Simulation summary

Calculations on triphylite (FeLiPO₄) with DFT-HSE06 (remark: not the ground state) yield a net magnetic moment μ of 0.57 μB per atom. Experimentally, it has a saturation moment per atom of 0.6286 μB (orthorhombic olivine, single crystal, in a saturating field, 5 K, pulsed-field magnetization). With DFT-PBE, we obtain for cubic SrVO3 (space group Pm-3m) (spins ferromagnetic) (remark: doubtful) a net magnetic moment μ of 0.07 μB per atom. Calculations on Ca3Mn4BiO12 (space group Pm) with DFT-r2SCAN yield a net magnetic moment μ of 0.65 μB per atom. Calculations on a 2D sheet of FeMnBr₄ (uniaxially strained in-plane by +4%, normal to a shortest lattice vector) with DFT-PBEsol yield a net magnetic moment μ of 1.50 μB per atom. Calculations on Ni₂LaBO₆ (space group R32) with PBE+U yield a net magnetic moment μ of 0.20 μB per atom. Calculations on NiRe₃La₅O₁₆ (space group P-1) with PBE+U yield a net magnetic moment μ of 0.00 μB per atom. With DFT-PBEsol, we obtain for VTiO₄ (space group I-4m2) (-2% isotropic strain within the (110) plane) a net magnetic moment μ of 0.15 μB per atom. Calculations on PdCoFe₂ (space group P4/mmm) (applied [100]–[001] shear of +4.5%) with DFT-r2SCAN yield a net magnetic moment μ of 2.08 μB per atom. Calculations on W3ReSe8 (space group P-6m2) (+0.8% uniaxial strain along [11-20]) with PBE+D3(BJ) yield a net magnetic moment μ of 0.04 μB per atom. With SCAN, we obtain for pyrochlore Mo₂Gd₂O₇ a net magnetic moment μ of 1.64 μB per atom. In experiments on Mo2Gd2O7 (Fd-3m), the saturation moment per atom is 1.436 μB (cubic pyrochlore, powder, 2.5 K, magnetisation). Calculations on NaCrAs2O7 (space group P21) with PBE+U yield a net magnetic moment μ of 0.27 μB per atom. Calculations on InMnO3 (space group P63/mmc) (on the lattice of InCoO3) with DFT-PBEsol yield a net magnetic moment μ of 0.74 μB per atom. With DFT-PBE, we obtain for VC (space group Fm-3m) (on the lattice of TaC) a net magnetic moment μ of 0.00 μB per atom. With DFT (LDA), we obtain for TaNb3CrN5 (space group R3m) (at 4 GPa) a net magnetic moment μ of 0.17 μB per atom. With DFT-r2SCAN, we obtain for Co₃Ca₂Sr₂F₁₄ (space group P-62m) a net magnetic moment μ of 0.14 μB per atom. Calculations on TlFe₃O₄ (space group I4/m) with DFT-r2SCAN yield a net magnetic moment μ of 0.00 μB per atom.